Computed values

formula & symmetry & system & measured & method & result \\
\hline
Mg2C3 & C2/m & (010) surface & - & G0W0 from r2SCAN, with the vacuum from r2SCAN & G0W0 ionization potential 5.00 eV; EA (G0W0) 2.21 eV \\
La2Co & C2/m & - & - & r²SCAN & density 6.52 g cm⁻³; energy above the lowest-energy combination of other phases 59 meV per atom; atomization energy per atom 4.20 eV per atom; electronic density of states at the Fermi level N(E_F) 0.65 per eV per atom \\
Ca3SnTe4 & P4/mmm & (110) surface & - & r2SCAN+rVV10 & surface formation energy 0.4 J/m^2 \\
zinc tin sulfide (Zn2SnS4) & I-42m, #121 & - & - & r²SCAN & magnetization M 0.0 μB/atom \\
Cu2CdSnTe3Se & Cm, #8 & - & - & r²SCAN & average volume per atom 29 Å³/atom \\
Ta-Sn compound Ta4Sn & C2/m, #12 & - & - & r²SCAN & magnetization M 0.0 μB/atom \\
In2GeTe & I-42d, #122 & - & - & HSEsol & computed electronic band gap 0.5 eV \\
antiperovskite Ti3AlC & - & - & bulk modulus 140.4 GPa (powder) & r²SCAN & bulk modulus B_0 163 GPa \\